DFT (r2SCAN) run on Ta₂AlC (P3̄m1, trigonal) finished: V/N = 14.5 Å^3/atom
DFT (r2SCAN) run on Y₄Ga₃Te (Cmcm, orthorhombic) finished: V/N = 25.2 Å^3/atom
DFT (r2SCAN) run on Cu₃CdPd₁₂S₇ (R3m, rhombohedral) finished: V/N = 15.7 Å^3/atom
DFT (r2SCAN) run on BeGa2O4 (Fd-3m) finished: V/N = 9.0 Å^3/atom
r²SCANh run on Zn16PbGe7Si8As32 (P-4), no spin finished: V/N = 22.1 Å^3/atom
DFT (r2SCAN) run on BaZrIr4Al3 (P4/mmm) finished: V/N = 18.5 Å^3/atom
DFT (r2SCAN) run on Ta₁₉Nb₄TlBi (P4mm, tetragonal) finished: V/N = 19.0 Å^3/atom
DFT (r2SCAN) run on Ba₂₄IrO(BO₂)(BO₃)₇P₇ (Cm, monoclinic) finished: V/N = 22.6 Å^3/atom
DFT (r2SCAN) run on Mn2Fe2GeAs (Pmma) finished: V/N = 14.4 Å^3/atom
DFT (r2SCAN) run on Mg₅PtV₁₂O₃₆ (P1̄, triclinic) finished: V/N = 11.3 Å^3/atom
DFT (r2SCAN) run on Cs2CuAlCl5F (P-1) finished: V/N = 33.0 Å^3/atom
DFT (r2SCAN) run on Nb₁₅CrMn₁₆ (Fm3̄m, cubic), NM calculation finished: V/N = 14.0 Å^3/atom
DFT (r2SCAN) run on IrPd₂₁Ge₈Te₆ (Cm, monoclinic) finished: V/N = 17.5 Å^3/atom
DFT (r2SCAN) run on Mg₄Co₂Rh₅P₆ (I4/mmm, tetragonal) finished: V/N = 13.7 Å^3/atom
DFT (r2SCAN) run on Y₂Hf₃N₆ (C2/m, monoclinic) finished: V/N = 13.8 Å^3/atom
DFT (r2SCAN) run on B20 PtAl finished: V/N = 14.5 Å^3/atom
DFT (r2SCAN) run on YFe₂Si₃ (P3̄m1, trigonal) finished: V/N = 14.4 Å^3/atom
r²SCANh run on BaZn₇Sc₁₆O₃₂ (P4̄3m, cubic) finished: V/N = 12.2 Å^3/atom
DFT (r2SCAN) run on AuHf₃N₂ (P6₃/mmc, hexagonal) finished: V/N = 14.4 Å^3/atom
DFT (r2SCAN) run on CuZr₈N₈S₅ (P3m1, trigonal) finished: V/N = 14.8 Å^3/atom
r²SCAN+U+rVV10 run on alpha-VO(SO₄) finished: V/N = 11.0 Å^3/atom [expt.: volume = 11.48 Å³/atom (diffraction)]
DFT (r2SCAN) run on LaBe2PN4 (P3121) finished: V/N = 10.3 Å^3/atom
DFT (r2SCAN) run on Pd₃Cu (P3̄m1, trigonal) finished: V/N = 14.2 Å^3/atom
DFT (r2SCAN) run on Hg₄Cd₃₀Te (P3, trigonal) finished: V/N = 23.4 Å^3/atom
DFT (r2SCAN) run on Bi₆TiF₂₂ (P1̄, triclinic) finished: V/N = 14.7 Å^3/atom
DFT (r2SCAN) run on CuAgAu2 (P4/mmm) finished: V/N = 15.9 Å^3/atom
r²SCAN+U+rVV10 run on Ca₅Ni₂O₉ (P321, trigonal) finished: V/N = 11.6 Å^3/atom
DFT (r2SCAN) run on HfSnO3 (Pnma) finished: V/N = 15.1 Å^3/atom
DFT (r2SCAN) run on Ba₂Sc₂(B₂O₅)(BO₃)₂ (P1̄, triclinic) finished: V/N = 12.4 Å^3/atom [expt.: Ba2Sc2(B2O5)(BO3)2 (C2/c): volume = 12.30 Å³/atom (diffraction)]
DFT (r2SCAN) run on Zn₄(NH₂)₂ClF₅ (Pm, monoclinic) finished: V/N = 12.7 Å^3/atom
DFT (r2SCAN) run on Cu5Sc3In2O10 (P-1) finished: V/N = 13.1 Å^3/atom
DFT (r2SCAN) run on La₂YSi₂ (P4/mbm, tetragonal) finished: V/N = 27.1 Å^3/atom